As measured, CdAl2Te4 (defect chalcopyrite (uncertain), I-4) has a density of 5.1 g/cm³. r²SCAN gives the cadmium aluminum telluride CdAl$_{2}$Te$_{4}$ (No. 121) a density of 4.90 g/cc, a ΔE vs. competing phases of 17 meV per atom and an atomization energy per atom of 3.04 eV per atom. r²SCAN gives intermetallic MgHf$_{3}$Zn$_{2}$Al$_{18}$ (No. 25) a bulk modulus B of 99 GPa. r²SCAN gives intermetallic Hf$_{6}$MnOs$_{5}$(101) (No. 71) (spin-restricted) a surface formation energy of 3.19 J m-2. r²SCANh gives Mn13Ge2I24 (P-3) a bandgap calculated with spin–orbit coupling (SOC) of 1.99 eV, a density of 4.77 g/cc and a ΔE vs. competing phases of 106 meV per atom. When MnB (Pnma) is measured, the volume is 8.58 Å³/atom (diffraction). r²SCAN gives CrB-type MnB a V/N of 8.3 Å^3/atom. r²SCAN predicts that intermetallic YPtAu$_{2}$(100) (No. 59) has a surface formation energy of 1.10 J m-2. r²SCAN predicts that LiCaLuMg$_{3}$N$_{4}$ (No. 6) has a rigidity modulus of 94 GPa and an elastic modulus (E) of 225 GPa. r²SCAN gives the nickel aluminum phosphide Ni$_{29}$Al$_{5}$P$_{5}$ (No. 47) a rigidity modulus of 97 GPa and an elastic modulus (E) of 253 GPa.